Computed values

r²SCAN, of the electrons alone, at long wavelengths run on SrB2O4 (Pbcn) finished: Δn = 0.134, optical refractive index = 1.626 [experimental value: refractive index 1.65 (powder, at 589 nm, middle principal value, grain immersion)]
r²SCAN, of the electrons alone, at long wavelengths run on YAl3N4 (P63mc, hexagonal) finished: Δn = 0.040, optical refractive index = 2.213
r²SCAN, of the electrons alone, at long wavelengths run on Li2O (I41/amd) finished: Δn = 0.058, optical refractive index = 1.621 [experimental value: Li2O (cubic, Fm-3m): refractive index 1.644 (at 589 nm, 298 K)]
HSE06, on the structure from r²SCAN, of the electrons alone, at long wavelengths run on CaFe2O4-type BaGd2O4 finished: Δn = 0.037, optical refractive index = 1.987
r²SCAN, of the electrons alone, at long wavelengths run on Mg2TeS (Pna21, orthorhombic) finished: Δn = 0.036, optical refractive index = 2.125
HSE06, of the electrons alone, at long wavelengths run on Ti3GeO8 (P2, monoclinic) finished: Δn = 0.132, optical refractive index = 2.326
HSE06, on the structure from r²SCAN+U, of the electrons alone, at long wavelengths run on Cu2Ti2SnO8 (C2/m, monoclinic) finished: Δn = 0.316, optical refractive index = 2.136
r²SCAN, of the electrons alone, at long wavelengths run on N-phase NaNbO3 finished: Δn = 0.080, optical refractive index = 2.185